Simulation summary

Compound	Symmetry	System	Functional	Remark	Result	lab value
MgCoO2	R-3m, no. 166	pressurized to 2 GPa	SevenNet-l3i5 (machine-learned potential)	-	mean atomic volume 9.5 Å^3/atom	-
2H-WSSe	-	-	GFN1-xTB (tight binding)	-	mean atomic volume 17.8 Å^3/atom	-
CsCl-type TlBr	Pm-3m, no. 221	-	SCAN	-	theoretical band gap 2.38 eV	band gap = 2.68 eV
Y2Pd2Pb	P4/mbm, no. 127	uniaxial [001] strain of -0.5%	r2SCAN meta-GGA	-	mean atomic volume 22.5 Å^3/atom	unstrained Y2Pd2Pb (P4/mbm): volume = 21.95 Å³/atom (diffraction)
Li2CuW2O8	P-1	-	r2SCAN meta-GGA	doubtful	harmonic mean of the directional hole effective masses 1.906 mₑ	-
ordered Sn0.5Ge0.5	P63/mmc, no. 194	-	DFT (PBEsol)	-	crystal density 6.697 g cm⁻³; average nearest-neighbor distance 2.875 Å; a 3.992 Å; closest interatomic contact involving tin 2.875 Å	-
Hf2ZrNbO8	P-42m, no. 111	-	SevenNet-0 (machine-learned potential)	-	shear modulus (VRH average) 38.61 GPa; Hill Young's modulus EH 107.6 GPa; single-crystal elastic constant C11 372.8 GPa; single-crystal elastic constant C12 128.9 GPa; single-crystal elastic constant C13 92.40 GPa; single-crystal elastic constant C33 209.9 GPa	-
Pb6SnS7	R-3, no. 148	-	DFT (PBE)	without LO-TO splitting	highest Γ-point phonon frequency 206 cm-1	-
NaLiTaNbO6	C2	+1% biaxial strain in the (100) plane	HSE06@PBE	-	theoretical lowest direct band-gap energy E_dir 5.934 eV	-
ordered PdSe0.75S1.25	R3, no. 146	+0.8% (0001) biaxial strain	PET-OMAD-S (machine-learned potential)	-	strain energy 0.834 meV/atom; mean biaxial stress (tension positive) 0.904 GPa	-
HgCd2S2Se	P3m1, no. 156	-	HSE06 hybrid DFT	-	theoretical lowest direct band-gap energy E_dir 1.148 eV	-
L10 FeNi	-	+2% (001) biaxial strain	DFT-LDA	-	mean atomic volume 10.6 Å^3/atom	unstrained FeNi (P4/mmm): volume = 11.49 Å³/atom (diffraction)
VN	P63/mmc, no. 194	-0.5% (0001) biaxial strain	DFT (PBE)	-	mean atomic volume 8.5 Å^3/atom	unstrained VN (Fm-3m): volume = 8.77 Å³/atom (diffraction)
AgCd	Pm-3m, no. 221	-	r2SCAN meta-GGA	-	mean atomic volume 18.8 Å^3/atom	volume = 18.46 Å³/atom (diffraction)
NbP2	P6/mmm, no. 191	-	DFT (PBEsol)	-	mean atomic volume 14.3 Å^3/atom	-
Fe	Fm-3m, no. 225	-	DFT (PBEsol)	doubtful	single-crystal elastic constant C44 275.7 GPa; directionally averaged bare plasma frequency 8.507 eV; ρ × λ (directional average) 3.105 10⁻¹⁶ Ω m²; Poisson's ratio (Voigt–Reuss–Hill average) 0.247; longitudinal sound velocity vl (polycrystalline) 7.879 km s⁻¹; polycrystalline transverse sound velocity 4.565 km s⁻¹	Fe (Im-3m): plasma energy = 4.1 eV, Poisson's ratio = 0.29 (Armco iron), longitudinal speed of sound = 5.85 km/s (293 K, isotropic solid), transverse speed of sound = 3220 m/s
NaLaTi2O6	Amm2, no. 38	-1.2% (010) biaxial strain	DFT (PBEsol)	-	longest Na bond length in the first coordination shell 2.819 Å; strain component in the direction normal to (010) 0.925 %	-
SiO2	Ima2, no. 46	+1.6% (001) biaxial strain	DFT (PBEsol)	-	strain energy 2.539 meV/atom; mean biaxial stress (tension positive) 1.842 GPa	-
tetragonal HfO2	-	-	DFT (PBE)	-	E_f -3.57 eV per atom	HfO2 (phase not stated): formation enthalpy = -1113.7 kJ/mol, or -3.8476 eV/atom
cubic Na3SbSe4	-	+2% (001) biaxial strain	DFT (PBE)	-	theoretical lowest direct band-gap energy E_dir 0.971 eV	-
TiTaSi2	P-6m2	-	DFT (PBEsol)	-	mean atomic volume 15.2 Å^3/atom	-
In5TlBi6	P-4m2, no. 115	-	r2SCAN meta-GGA	doubtful	DOS within ~0.4 eV of EF 0.285 states/eV per atom	-
ordered Ga0.75Al0.25As	P3m1, no. 156	uniaxial [0001] strain of -1.5%	GFN1-xTB (tight binding)	-	strain energy 1.746 meV/atom; longitudinal stress in uniaxial tension (+) or compression (−) -1.612 GPa	-
Ag3Zn3Sn2	Pm, no. 6	-0.5% (010) biaxial strain	r2SCAN meta-GGA	-	DOS within ~0.2 eV of EF 0.285 states/eV per atom	-